Calculations on ordered Hg0.25Cd0.75S in P-43m with a search for surface states (r2SCAN+rVV10) (remark: may differ on a face or cut of like energy) yield a calculated band gap narrowing due to unoccupied surface states of 0.00 eV, a calculated energy by which filled surface states extend into the bandgap of 0.00 eV and a calculated energy range of the band gap covered by surface states of 0.00 eV.
Calculations on ordered Ga1.5Al0.5O3 in R-3 with r2SCAN+rVV10, averaged at 300 K yield a mean hole effective mass m_h* of 4.04 m_e.
Calculations on Hf2ZrN4 in Pnma with HSE06 hybrid DFT yield a calculated band gap of 1.99 eV.
With HSE06 hybrid DFT, we obtain for wurtz-stannite Ag2HgGeS4 a total magnetic moment per atom of 0.00 μ_B/atom.
Calculations on VS3 in P21/m (element: V) with r2SCAN+U+V (U and V by linear response) yield a largest magnetic moment on any atom calculated with r2SCAN+U+V of 1.92 μ_B.
With r2SCAN meta-GGA, we obtain for Mg2PN3 in Cmc21 a theoretical density of 3.13 g/cm3, an energy relative to competing phases of -244 meV per atom and an E_coh of 4.66 eV atom⁻¹.
Calculations on SrPrEuNbO6 in P-1 with r2SCAN+rVV10 yield a shear modulus of 62 GPa and a Young modulus of 162 GPa.
Calculations on Zn17W18TcN36 in Cm with r2SCAN meta-GGA (remark: the magnetic order is undecided) yield a maximum local magnetic moment of 0.61 μ_B, a μ_0M of 0.02 T and a lowest energy among non-FM spin configurations, referenced to FM of 0.0 meV per magnetic atom.
Calculations on the Sc2BiSe(11-20) surface in R-3m with r2SCAN meta-GGA yield an E_ad (intact NH3, r2SCAN) of -1.26 eV.
Calculations on Sr2NbO4 in I4/mmm with r2SCAN meta-GGA yield a shear modulus of 69 GPa and a Young modulus of 178 GPa.
With G0W0 with the Wannier-Mott model (from r2SCAN), we obtain for AgCdInS3 in I-42d (remark: with the binding by the Wannier-Mott model) a calculated E_g^opt (G0W0+BSE) of 1.62 eV and a lowest direct exciton energy (G0W0+BSE) of 1.62 eV.
With r2SCAN meta-GGA, we obtain for the Sr3Al2O6(10-10) surface in R32 a surface energy per unit area of 1.18 J m-2.
Calculations on ordered ZnTe0.25Se0.75 in P-43m with r2SCAN+rVV10 yield a K_0 of 63 GPa.
Calculations on AgZn2InTe4 in I-4 with HSE06 hybrid DFT yield a calculated smallest direct band-gap energy E_g,dir of 1.34 eV and a calculated SOC-corrected band gap of 1.07 eV.
With r2SCAN meta-GGA, we obtain for DyNiGe2 in Cmcm a shear modulus of 46 GPa and a Young modulus of 122 GPa.
With an optimally tuned hybrid (PBE-based), we obtain for Sr2Hf7O16 in R-3 a tuned short-range exact-exchange admixture of 28.0 % and a spread Ω of the Wannier function used in the optimal tuning of 1.19 Å².
Calculations on Ag2MgGeTe4 in I-42m with G0W0 with spin-orbit coupling yield a calculated band gap of 0.67 eV.
With r2SCAN meta-GGA, we obtain for Ti5Sn in Cmcm a cell volume per atom of 17.8 Å³/atom.
Calculations on CaAg in Cmcm with r2SCAN meta-GGA yield a theoretical density of 4.58 g/cm3, an energy relative to competing phases of -31 meV per atom, an E_coh of 2.78 eV atom⁻¹ and a DOS at E_F of 0.62 per eV per atom.
With derived from a search for surface states (r2SCAN), we obtain for MgGeP2 in I-42d (remark: may differ on a face or cut of like energy) a surface-to-bulk band gap ratio (semilocal DFT) of 68 %.
With r2SCAN meta-GGA, we obtain for Sr3Pt2Cu in Pnma a theoretical density of 7.39 g/cm3, an energy relative to competing phases of 16 meV per atom, an E_coh of 4.10 eV atom⁻¹ and a DOS at E_F of 0.44 per eV per atom.
In the lab, ZnV2O6 (C2/m) shows a band gap of 2.09 eV (powder, diffuse reflectance). With TASK, we obtain for brannerite-type ZnV2O6 in C2/m a calculated band gap of 2.89 eV.
Calculations on ordered CdSiSb1.875As0.125 in C2 with HSEsol yield a calculated band gap of 0.98 eV.
Calculations on Ac4GeTe3 in Cmmm with r2SCAN meta-GGA yield a shear modulus of 28 GPa and a Young modulus of 71 GPa.
Calculations on La2Si3 in P-1 with r2SCAN meta-GGA yield a total magnetic moment per atom of 0.00 μ_B/atom.
Calculations on half-Heusler TmAuSn with r2SCAN meta-GGA yield a theoretical density of 11.10 g/cm3 and an energy relative to competing phases of -175 meV per atom.
With evGW0 from r2SCAN, we obtain for ScAlO3 perovskite in Pnma an E_g^dir (evGW₀) of 8.36 eV.
Calculations on Fe2TiGa in Fm-3m with r2SCAN meta-GGA yield a theoretical density of 7.19 g/cm3, an energy relative to competing phases of 103 meV per atom, an E_coh of 4.40 eV atom⁻¹ and a DOS at E_F of 1.41 per eV per atom.
With r2SCAN+rVV10, we obtain for Hf2Bi in C2/m a theoretical density of 13.53 g/cm3, an energy relative to competing phases of -26 meV per atom, an E_coh of 5.57 eV atom⁻¹ and a DOS at E_F of 0.39 per eV per atom.
With r2SCAN meta-GGA, we obtain for RbBaMn4As4 in P4/mmm a formation energy from the elements of -0.80 eV atom⁻¹.
With r2SCAN meta-GGA, we obtain for RbGeS2 in Pnma a formation energy from the elements of -0.93 eV atom⁻¹.
With r2SCAN+rVV10, we obtain for Sr9Sn3N2 in P-3m1 a K_0 of 36 GPa.